According to PBEsol, NbMo5PtIr (space group Pmm2) has a theoretical energy gap of 0.00 eV.
At the HSE06 level, BaZrO3 (BZO) (space group R-3) shows a theoretical energy gap of 5.97 eV. When BaZrO3 (perovskite, Pm-3m) is measured, the band gap is 5.0 eV (powder, optical spectroscopy).
According to HSE12s+SOC, ScHfN2 (space group P4/mmm) has a theoretical energy gap of 0.00 eV.
According to B3PW91, chalcopyrite zinc tin diarsenide (space group I-42d) (at p = 2 GPa) has a theoretical energy gap of 1.04 eV. Measurements on ZnSnAs2 (I-42d) at ambient pressure find a band gap of 0.7 eV (polycrystal, thermal gap from Arrhenius slope of high-temperature conductivity).
According to HSE06, CaSnTe2 (space group R-3m) (on the lattice of SrSnTe2) has a theoretical energy gap of 1.60 eV.
At the HSE06 level, AlInWO6 (space group P312) ((10-10)-plane biaxial strain: -1%) shows a theoretical energy gap of 3.70 eV.
At the LDA (VWN) level, TiPtS2Se2 (space group P-3m1) (on the lattice of HfPtS2Se2) shows a theoretical energy gap of 0.00 eV.
At the HSE06 level, Cu2CdVS2Se2 (space group Fmm2) (remark: doubtful) shows a theoretical energy gap of 0.63 eV.